DFT results

Crystal	Symmetry	System	Theory	Remark	Result	experimental value
PbAl2TiO6	I-42m	-	PBEsol	doubtful	harmonic mean of the directional hole effective masses 0.781 m0	-
ordered W0.5Mo0.5SSe	P3m1	(0001) biaxial strain, ε = -0.5%	optB88-vdW	-	harmonic mean of the directional hole effective masses 0.788 m0	-
WMoSe2Te2	P3m1	+2% biaxial strain in the (0001) plane	MS2	-	harmonic mean of the directional hole effective masses 0.908 m0	-
GeSe	-	nanosheet	LDA	-	harmonic mean of the directional hole effective masses 0.123 m0	-
β-AlCuO2	-	-	PBEsol	doubtful	harmonic mean of the directional hole effective masses 5.834 m0	AlCuO2 (delafossite 3R, R-3m): hole mass 0.6 m_e (single crystal, in the basal plane, 300 K, ARPES)
ordered Ga0.5Al0.5As0.25Sb0.75	R3m	uniaxial strain ε = -2.25% along [0001]	LDA	doubtful: the gap is so narrow that the bands may be inverted	harmonic mean of the directional hole effective masses 0.083 m0	-
Se	P3121	-	r2SCAN+D3(BJ)-ATM	doubtful: it relaxed to a cell whose proportions differ from the given one's by over 8%	harmonic mean of the directional hole effective masses 0.413 m0; Hill-averaged shear modulus GH 10.15 GPa; modulus of elasticity (Hill average) 25.71 GPa; elastic stiffness constant C11 19.31 GPa; elastic stiffness constant C12 7.31 GPa	hole mass 1.4 m_e (trigonal, density-of-states), shear modulus 9.2 GPa (hexagonal, 300 K, Voigt-Reuss-Hill average of measured single-crystal constants), Young's modulus 24 GPa, C11 19.8 GPa (at room temperature, on a single crystal), C12 6.6 GPa (at room temperature, on a single crystal)
ScTaO4	Cmmm	on the lattice of AlTaO4	PBEsol	-	harmonic mean of the directional hole effective masses 1.871 m0	-